Simulation summary

compound	space group	case	theory	remark	result	lab value
rhombohedral Ta2GaSe2	R-3m	-1.5% (0001) biaxial strain	r2SCAN+D3(BJ)	-	lattice strain perpendicular to the (0001) planes 1.480 %	-
hexagonal LaPdGa	P-6m2	-	r²SCAN	-	volume per atom 23 Å³ per atom	-
triclinic C18H14O2Se2	P-1	+0.75% (010) biaxial strain	GW (G0W0 from HSE06)	-	calculated E_gap 2.3 eV	-
monoclinic Ag3Sn2	C2/m	-	vdW-DF3-opt2	-	density of electronic states g(E) within roughly 0.2 eV on either side of the Fermi level 0.336 states/eV per atom	-
rhombohedral CuInSn2O6	R3	+1% strain applied along the [11-20] axis	PBEsol	-	volume per atom 12 Å³ per atom	-
hexagonal SrPdP	P63/mmc	-	MACE-MPA-0 (machine-learned potential)	-	E_form -1.0 eV per atom	-
NiTa2Se6	C2/m	-	HSE06	-	density of electronic states g(E) within roughly 0.2 eV on either side of the Fermi level 0.144 states/eV per atom	-
rhombohedral Zr4AlN5	R-3m	lattice parameters set to Zr4CrN5 values	SOGGA	-	density of electronic states g(E) within roughly 0.2 eV on either side of the Fermi level 0.232 states/eV per atom	-
monoclinic C2H8MgN2O4S2	P21/c	2 GPa	rVV10	-	volume per atom 11 Å³ per atom	C2H8MgN2O4S2 (P21/c) at ambient pressure: volume = 12.83 Å³/atom (diffraction)
trigonal IrNi3Co6Al2	P3m1	-	AM05	-	density of electronic states g(E) within roughly 0.4 eV on either side of the Fermi level 1.272 states/eV per atom; spin polarization around the Fermi energy -48.82 %; maximum local spin moment 1.651 μ_B	-
orthorhombic Ga4AlB3P8	Pmm2	-	r²SCAN	-	volume per atom 17 Å³ per atom	-
monoclinic MoZrVTe6	Cm	-	PET-OMat-S (machine-learned potential)	doubtful: it includes the strain energy of another functional's geometry	E_form -0.4 eV per atom	-
RbLiHgTe2	I-4m2	-	AM05	without LO-TO splitting	highest-frequency Γ mode without LO–TO splitting 284 cm⁻¹	-
orthorhombic TaNb	Pmm2	-	LDA	doubtful: it includes the strain energy of another functional's geometry	E_form 0.0 eV per atom	-
monoclinic VSn3S6Se2	C2	-	PBEsol	-	volume per atom 23 Å³ per atom	-
ZrSiC2	P3m1	-	PBEsol	-	mh* (harmonic average over directions) 0.260 mₑ	-